cubic perovskite KMgF3: theory against experiment

C44: calculated: SevenNet-0 (machine-learned potential) 44.07 GPa; PBE 43.92 GPa | experiment: 50 GPa (298 K, ultrasonic pulse superposition)
Poisson's ratio: calculated: PBE 0.234; SevenNet-0 (machine-learned potential) 0.241 | experiment: 0.233 (cubic perovskite, 293 K, Hill average of single-crystal elastic constants, ultrasonic pulse); 0.234 (cubic perovskite, 298 K, Hill average of single-crystal elastic constants, ultrasonic pulse)
Longitudinal speed of sound: calculated: PBE 6.428 km/s; SevenNet-0 (machine-learned potential) 6.494 km/s | experiment: 6.669 km/s (cubic perovskite, 293 K, Hill average of single-crystal elastic constants, ultrasonic pulse); 6.683 km/s (perovskite, single crystal, 298 K, Hill average of single-crystal constants, ultrasonic pulse); 6.62 km/s (perovskite structure, polycrystal)
Shear modulus: calculated: SevenNet-0 (machine-learned potential) 43.22 GPa; PBE 43.16 GPa | experiment: 48.86 GPa (perovskite, single crystal, 298 K, Hill average of single-crystal constants, ultrasonic pulse); 48.8 GPa
Density: calculated: PBE 3.008 g/cm³ | experiment: 3.151 g/cm³ (perovskite, single crystal, 298 K, bulk density); 3.2 g/cm³; 3.15 g/cm³ (perovskite); 3.188 g/cm³ (cubic perovskite, 293 K, X-ray density)
Lattice constant a: calculated: PBE 4.051 Å | experiment: 3.99 Å (293 K, powder X-ray diffraction)